{"compound": "Pb3Bi(PO4)3", "space_group": "Cc", "method": "optB86b-vdW", "V/N [Å³ per atom]": 14.8}
{"compound": "PbFeO(BO3)", "space_group": "Pnma", "method": "PBE+U", "E_f [eV/atom]": -1.99}
{"compound": "rock salt vanadium nitride", "expt.": "a = 4.14 Å (cF8)", "method": "revPBE+D3", "unit-cell parameter a [angstrom]": 4.059}
{"compound": "α-uranium disilicide", "expt.": "a = 3.922, c = 14.154 Å (diffraction)", "method": "optB88-vdW", "unit-cell parameter a [angstrom]": 3.927, "unit-cell parameter c [angstrom]": 14.272}
{"compound": "β-AgI", "space_group": "P63mc", "expt.": "band gap 2.8 eV", "method": "DFT-LDA", "theoretical energy band gap [eV]": 1.09}
{"compound": "sodium lutetium sulfide (NaLuS2)", "space_group": "R-3m", "expt.": "a = 3.885, c = 19.87 Å (α-NaFeO2 type, X-ray diffraction)", "method": "LAK", "unit-cell parameter a [angstrom]": 3.910, "unit-cell parameter c [angstrom]": 19.764}
{"compound": "ZrSeS", "space_group": "P3m1", "method": "RPBE", "remark": "it relaxed far from the starting structure", "E_f [eV/atom]": -1.43}
{"compound": "B1 lead telluride", "expt.": "a = 6.45 Å (cubic NaCl type, 300 K)", "method": "vdW-DF-cx", "unit-cell parameter a [angstrom]": 6.465}
{"compound": "tetragonal thallium indium ditelluride", "space_group": "I4/mcm", "expt.": "volume 32.28 Å³/atom (diffraction)", "method": "LAK", "V/N [Å³ per atom]": 37.6}
{"compound": "α-Na2B4O7", "space_group": "P-1", "expt.": "formation enthalpy -786.4 kcal/mol, or -2.623 eV/atom (β, triclinic)", "method": "revPBE", "E_f [eV/atom]": -2.25}
{"compound": "TbPO4", "space_group": "I41/amd", "method": "DFT-LDA", "incompressibility [GPa]": 168}
{"compound": "indium antimonide (InSb)", "system": "on the r2SCAN+rVV10 structure", "expt.": "band gap 0.18 eV (cubic, 300 K)", "method": "PBE0", "theoretical smallest direct gap [eV]": 0.90}
{"compound": "tetragonal cesium superoxide", "space_group": "I4/mmm", "expt.": "formation enthalpy -286.2 kJ/mol (single crystal, 298 K)", "method": "PBE0", "E_f [eV/atom]": -0.85}
{"compound": "Heusler Ni2ZrSn", "expt.": "a = 6.27 Å (MnCu2Al type (Heusler), X-ray powder diffraction)", "method": "HSE06 hybrid DFT", "unit-cell parameter a [angstrom]": 6.254}
{"compound": "aluminum arsenide (AlAs)", "expt.": "C44 59.5 GPa (zinc blende, 300 K)", "method": "SCAN", "elastic stiffness constant C33 [GPa]": 117, "elastic stiffness constant C44 [GPa]": 58.2, "elastic stiffness constant C66 [GPa]": 58.2}
{"compound": "9R-BaRuO3", "space_group": "R-3m", "expt.": "BaRuO3 (3C cubic perovskite, Pm-3m): saturation moment per atom 0.16 μB", "method": "B3LYP", "net magnetization [Bohr magnetons per atom]": 0.13}